First-principles data

CuAu-I ordered As<sub>2</sub>GaIn (P-4m2) | SevenNet-0 (machine-learned potential) | volume per atom 26.7 Å³/atom
cubic CsTlF<sub>3</sub> (cesium thallium fluoride) (Fm-3m) | PBEsol | volume per atom 21.6 Å³/atom
hexagonal CaAgAs (calcium silver arsenide) (P6<sub>3</sub>/mmc) | LDA | volume per atom 21.0 Å³/atom; vs experimental value: CaAgAs (P-62m): volume = 21.32 Å³/atom (diffraction)
cubic Ag<sub>3</sub>O<sub>4</sub>Sb (P-43n) | PBE | volume per atom 16.0 Å³/atom
W2MoS4Se2 (P3m1), -1% uniaxial strain along [0001] | PET-OMat-S+D3(BJ) (machine-learned potential) | volume per atom 18.2 Å³/atom
Mg3CdF8 (Amm2) | PBEsol | volume per atom 12.0 Å³/atom
orthorhombic LiAg intermetallic (Cmcm) | PBEsol | volume per atom 16.0 Å³/atom; vs experimental value: LiAg (Pm-3m): volume = 15.90 Å³/atom (diffraction)
tetragonal YTaO<sub>4</sub> (yttrium tantalum oxide) (P-4m2), at 16 GPa | MACE-MPA-0 (machine-learned potential) (remark: doubtful) | volume per atom 10.8 Å³/atom; vs experimental value: YTaO4 (P2/c) at ambient pressure: volume = 12.25 Å³/atom (diffraction)
orthorhombic Hf<sub>2</sub>W intermetallic (Fmmm) | PBEsol | volume per atom 19.1 Å³/atom
orthorhombic Sc<sub>2</sub>TaNbO<sub>8</sub> (scandium tantalum niobium oxide) (Immm) | PBEsol | volume per atom 11.8 Å³/atom
tetragonal TiAl<sub>3</sub> intermetallic (P4/mmm) | PET-OMat-S (machine-learned potential) | volume per atom 16.5 Å³/atom
rhombohedral AgCoO<sub>2</sub> (silver cobalt oxide) (R-3m), -0.75% uniaxial strain along [0001] | CHGNet 0.3.0+D3(BJ) (machine-learned potential) | volume per atom 11.0 Å³/atom